Simulation summary

* HfZr3I8 (R3m): HSE06+D3 volume 31 Å³ per atom
* rhombohedral CdCN2 (R-3m), uniaxial strain ε = +0.75% along [11-20]: BLYP volume 14 Å³ per atom [experiment: unstrained CdCN2 (R-3m): volume = 13.10 Å³/atom (diffraction)]
* tetragonal BaRaSe2 (P4/mmm), (1,1) superlattice: DFT (PBEsol) volume 37 Å³ per atom
* tetragonal TaZnGe2 (P4/nmm): r2SCAN+SOC volume 16 Å³ per atom